DFT results

With r²SCAN, we obtain for BaCuScS3 (Cmcm, no. 63) a density of 4.43 g/cm3, a formation energy with respect to competing phases of -75 meV per atom and a cohesive energy (E_coh) of 5.03 eV atom⁻¹.
With time-dependent r2SCAN, we obtain for half-Heusler ScPtSb an energy of the dominant peak in the electron energy-loss spectrum from time-dependent DFT of 17.2 eV.
With PBE, we obtain for MgAgSn (F-43m, no. 216) a bulk modulus B0 of 56 GPa.
With r²SCAN, we obtain for elpasolite K2NaScF6 a bulk modulus B0 of 48 GPa.
With r²SCAN, we obtain for La3Y2Pb3 (P63/mcm, no. 193) a maximum local moment m_max of 0.30 μB, a magnetic polarization J of 0.12 T, an absolute DOS spin polarization at EF of 26 % and an energy advantage of parallel spin alignment over the best alternative arrangement of 11 meV per magnetic atom.
With r2SCAN+rVV10, we obtain for cubic perovskite RbSnBr3 (Pm-3m) an average volume per atom of 38.1 Å^3/atom.
Calculations on NaVF6 (Fm-3m, no. 225) with r2SCAN+U, harmonic yield a softest zone-centre optic mode frequency (r²SCAN+U, negative when imaginary) of -24 cm^-1, a highest zone-centre mode frequency from r²SCAN+U, neglecting LO–TO splitting of 688 cm^-1, a r2SCAN+U frequency of the lowest cell-doubling zone-boundary phonon (imaginary modes listed as negative) of -24 cm^-1, a lowest phonon frequency ω_min in r2SCAN+U (negative if imaginary, otherwise set to 0) of -24 cm^-1 and a maximum phonon frequency ω_max calculated with r²SCAN+U of 765 cm^-1.
With HSE06, we obtain for AlO(OH) (aluminum oxide hydroxide) (P21, no. 4) a calculated direct band gap of 6.39 eV.
Calculations on YAu2Ge2 (I4/mmm) with r²SCAN yield a density of 10.54 g/cm3, a formation energy with respect to competing phases of 93 meV per atom, a cohesive energy (E_coh) of 4.23 eV atom⁻¹ and a DOS at the Fermi level of 0.24 per eV per atom.
With PBE, we obtain for Nb3S5 (Cm) an enthalpy of formation of -1.10 eV atom⁻¹.
Calculations on Tl3GaCl5 (P-3) with PBE yield a density of 4.64 g/cm3, a formation energy with respect to competing phases of 15 meV per atom and a cohesive energy (E_coh) of 2.82 eV atom⁻¹.
With HSEsol, we obtain for Mg2ZnP2 (P3m1, no. 156) an enthalpy of formation of -0.61 eV atom⁻¹.
In the lab, K2Zn3Se4 (P2/c) shows a band gap of 2.97 eV (powder, diffuse reflectance). Calculations on K2Zn3Se4 (C222, no. 21) with HSE06 yield a calculated direct band gap of 2.74 eV and a density of 4.17 g/cm3.
Calculations on K2InBi (C2/c) with r²SCAN yield an average volume per atom of 40.1 Å^3/atom.
With r²SCAN, we obtain for ZrPdAgIn (F-43m, no. 216) a shear modulus of elasticity of 32 GPa and an elastic modulus of 88 GPa.
Calculations on KMo2N2F5 (I4/mmm, no. 139) with r2SCAN+rVV10 yield an enthalpy of formation of -1.97 eV atom⁻¹.
Calculations on ScIr3B2 (P-62m, no. 189) with PBE yield an enthalpy of formation of -0.62 eV atom⁻¹.
Calculations on GaAlO3 (R3c, no. 161) with PBE yield a bulk modulus B0 of 214 GPa.
Calculations on PdB2S4 (P42/mnm) with r2SCAN+rVV10 yield a density of 3.87 g/cm3, a formation energy with respect to competing phases of 18 meV per atom and a cohesive energy (E_coh) of 4.65 eV atom⁻¹.
With GW (G0W0@r2SCAN), we obtain for LaLu2AcTe6 (Amm2, no. 38) a calculated bandgap energy of 1.09 eV.
With r2SCAN+U, we obtain for LiFe(TeO3)2 (P3, no. 143) an enthalpy of formation of -1.48 eV atom⁻¹.
With r²SCAN, we obtain for Ti2NiAl7 (I4/mmm) an average volume per atom of 14.8 Å^3/atom.
Calculations on BaCrS2 (P4/nmm, no. 129) with r²SCAN yield an average volume per atom of 24.4 Å^3/atom.
Calculations on CoSiSe (P21/c, no. 14) with r²SCAN yield a bulk modulus B0 of 135 GPa.
With r²SCAN, we obtain for RbCa2Ta3O10 (rubidium calcium tantalate) (Amm2, no. 38) a calculated direct band gap of 3.39 eV.
With PBEsol+DMFT at 600 K, we obtain for ZnFeO3 (P-1, no. 2) (double counting: following, kelvin: 600) a relative spectral weight of the magnetic ions at the poorer edge of that gap of 42 %.
With PBEsol against the same structure, we obtain for MgTa2O6 (P42/mnm) (compare: structure) a PBEsol energy relative to the lower-energy structure in its trial report of 5 meV per atom.
Measurements on MnAlF5 (phase not stated) find an ordered moment of 4.05 μB (for Mn, 1.2 K). Calculations on MnAlF5 (Cmcm) with PBE yield a maximum local moment m_max of 4.10 μB, a magnetic polarization J of 0.00 T and an energy advantage of parallel spin alignment over the best alternative arrangement of -6 meV per magnetic atom.
Calculations on MgB2O4 (magnesium metaborate) (P21/c, no. 14) with PBE0 yield an average volume per atom of 9.4 Å^3/atom.
Calculations on cubic perovskite praseodymium aluminate (spin-paired calculation) with PBE yield an enthalpy of formation of -3.18 eV atom⁻¹.
With r²SCAN, we obtain for elpasolite Cs2NaYbBr6 a net spin moment of 0.00 Bohr magnetons per atom.
With r²SCAN, we obtain for LaRu4Bi12 (Im-3, no. 204) a net spin moment of 0.00 Bohr magnetons per atom.